DFT results

Crystal & Symmetry & System & Functional & Volume [Å³ per atom] & measured \\
\hline
In$_2$Ga$_3$N$_2$Sb$_3$ & R3m, no. 160 & - & PET-MAD-S 1.6 (machine-learned potential) & 23.2 & - \\
ZnAg2C2O6 & P-3 & - & r²SCAN+rVV10 & 11.7 & - \\
CoPd2Ni9 & P4/mmm & - & MACE-MPA-0 (machine-learned potential) & 11.8 & - \\
Zr5Ru4In & P4/mmm & +2.4% uniaxial strain along [100] & r2SCAN meta-GGA & 18.5 & - \\
C$_8$H$_4$Cl$_2$N$_2$ & C2/c, no. 15 & pressure: 4 GPa & rVV10 & 10.1 & C8H4Cl2N2 (C2/c) at ambient pressure: volume 12.25 Å³/atom (120 K, diffraction) \\
Ti$_3$SbO$_2$ & P$\bar{3}$m1, no. 164 & - & r²SCAN+rVV10 & 12.8 & - \\
CoGa2Al6 & P-62m & - & HSE03+SOC & 15.8 & - \\
RbBe$_4$As$_3$ & P4/mmm, no. 123 & - & BEEF-vdW & 18.5 & - \\